Calculated properties

According to r2SCAN, zinc monoarsenide in #14 (temperature: 300) has a LTC in the direction of easiest heat flow at 300 K from the phonon Boltzmann equation at the r2SCAN level of 5.38 W m-1 K-1, a r2SCAN-BTE orientationally averaged lattice thermal conductivity at 300 K in the isotopically pure limit of 4.27 W m-1 K-1, a r2SCAN BTE 4ph share of heat-carrying phonon scattering at T = 300 K of 11.7 %, a r2SCAN BTE mean free path Λ_50 at 50% thermal conductivity accumulation at 300 K of 78.8 nm, an a-axis lattice thermal conductivity at 300 K (r2SCAN, phonon BTE) of 5.12 W m-1 K-1 and a component of the lattice thermal conductivity tensor along b at 300 K (DFT-r2SCAN, BTE) of 3.91 W m-1 K-1. As measured, ZnAs (Pbca) has a thermal conductivity of 2 W/(m K) (295 K, total conductivity measured at 2-400 K). At the r2SCAN level, lithium metavanadate in #4 shows a total (electronic + ionic) dielectric constant of 6. Measurements on LiVO3 (C2/c) find a static permittivity of 20 (single crystal, along c).